{"formula": "BaCrO4", "sg": "I41/a", "case": "-0.5% uniaxial strain along [100]", "measured": "unstrained BaCrO4 (orthorhombic, Pnma): density 4.5 g/cm³ (298 K)", "xc": "r2SCAN", "c-axis lattice parameter [Å]": 13.24, "calculated density [g/cc]": 4.463, "mean distance to the closest neighbouring atom [Å]": 1.841, "shortest center-to-vertex distance in the Cr coordination polyhedron [Å]": 1.656, "longest Cr bond length in the first coordination shell [Å]": 1.657, "mean ε_trans [%]": 0.219}
{"formula": "Cl", "sg": "I4/mmm", "xc": "rev-vdW-DF2", "remark": "doubtful", "c-axis lattice parameter [Å]": 6.593}
{"formula": "GaNi5P", "sg": "P4/mmm", "case": "-1.6% biaxial strain in the (100) plane", "xc": "r2SCAN", "c-axis lattice parameter [Å]": 6.061, "calculated density [g/cc]": 8.451, "mean distance to the closest neighbouring atom [Å]": 2.278, "shortest center-to-vertex distance in the P coordination polyhedron [Å]": 2.183, "longest P bond length in the first coordination shell [Å]": 2.223, "relative change in the (100) interplanar spacing [%]": 1.553}
{"formula": "CO2", "sg": "P4_2/mnm", "case": "at 0.5 GPa", "measured": "CO2 (solid, Pa-3) at ambient pressure: density 1.568 g/cm³ (solid)", "xc": "HSE06+D3", "c-axis lattice parameter [Å]": 4.743, "calculated density [g/cc]": 1.703, "mean distance to the closest neighbouring atom [Å]": 1.162, "shortest center-to-vertex distance in the C coordination polyhedron [Å]": 1.162, "longest C bond length in the first coordination shell [Å]": 1.162, "relative volume variation [%]": -5.678}
{"formula": "CeMgP2Pd2", "sg": "P-3m1", "xc": "r2SCAN", "remark": "doubtful", "c-axis lattice parameter [Å]": 7.025}
{"formula": "MoO6W", "sg": "P4mm", "case": "-1% biaxial strain in the (001) plane", "xc": "r2SCAN", "remark": "doubtful: two programs disagree under PBEsol", "c-axis lattice parameter [Å]": 4.061, "shortest center-to-vertex distance in the Mo coordination polyhedron [Å]": 1.704}
{"formula": "Zn3Se2Te", "sg": "I-4m2", "case": "+3% uniaxial strain along [100]", "xc": "HSE06", "c-axis lattice parameter [Å]": 17.18, "calculated density [g/cc]": 5.272, "mean distance to the closest neighbouring atom [Å]": 2.516, "shortest center-to-vertex distance in the Se coordination polyhedron [Å]": 2.488, "longest Se bond length in the first coordination shell [Å]": 2.516, "mean ε_trans [%]": -0.885}
{"formula": "CH7Ga3O", "sg": "P-1", "case": "at 1.5 GPa", "xc": "rVV10", "remark": "doubtful", "c-axis lattice parameter [Å]": 8.339}
{"formula": "As2La2MnS2Zn", "sg": "P-4m2", "case": "-0.5% biaxial strain in the (100) plane", "xc": "PBEsol", "c-axis lattice parameter [Å]": 8.895, "calculated density [g/cc]": 5.807, "mean distance to the closest neighbouring atom [Å]": 2.652, "shortest center-to-vertex distance in the La coordination polyhedron [Å]": 2.739, "longest La bond length in the first coordination shell [Å]": 2.741, "relative change in the (100) interplanar spacing [%]": 0.486}
{"formula": "Mn3N", "sg": "P6_322", "case": "-0.8% biaxial strain in the (10-10) plane", "xc": "r2SCAN", "c-axis lattice parameter [Å]": 4.484, "calculated density [g/cc]": 6.500, "mean distance to the closest neighbouring atom [Å]": 1.955, "shortest center-to-vertex distance in the N coordination polyhedron [Å]": 1.953, "longest N bond length in the first coordination shell [Å]": 1.961, "relative change in the (10-10) interplanar spacing [%]": 0.543}
{"formula": "ScAl3S4F4", "sg": "P3m1", "xc": "HSE06+D3", "remark": "doubtful: two programs disagree under rVV10", "c-axis lattice parameter [Å]": 5.173, "mean first-shell distance at the Sc site [Å]": 1.823}
{"formula": "C10H5F5Fe", "sg": "P2_1/m", "case": "at 3 GPa", "measured": "C10H5F5Fe (P21/m): a = 6.632, b = 10.479, c = 7.011 Å (single crystal, 100 K, single-crystal X-ray diffraction, on the paper's own axes)", "xc": "HSE06+D3", "remark": "doubtful: two programs disagree under rVV10", "c-axis lattice parameter [Å]": 6.893, "relative volume variation [%]": -14.48}